DFT results

According to r2SCAN+U, trigonal Cl9 Cs3 Pu2 Sr1 (space group #164) has a net magnetization of 0.26 T. According to r2SCAN+U, orthorhombic Fe1 O3 Sr2 (space group #71) has an avg. Bader vol. (Sr) of 16.4 Å3, an avg. Bader vol. (Fe) of 12.7 Å3 and an avg. Bader vol. (O) of 14.8 Å3. At the r2SCAN level, LaMg4Pt (space group Pmma) shows an occupation n_5d per La atom of 2.8, a normalized first moment of the occupied La 5d projected density of states about E$_{F}$ of -1.45 eV, an occupation n_4f per La atom of 0.1, a normalized first moment of the occupied La 4f projected density of states about E$_{F}$ of -1.31 eV, an occupation n_5d per Pt atom of 9.4 and a normalized first moment of the occupied Pt 5d projected density of states about E$_{F}$ of -3.53 eV. According to r2SCAN, monoclinic Co1 Pt1 (space group #8) has a V/N of 13 Å³ per atom. Experiment gives Co1 Pt1 (P4/mmm) a volume of 13.34 Å³/atom (diffraction).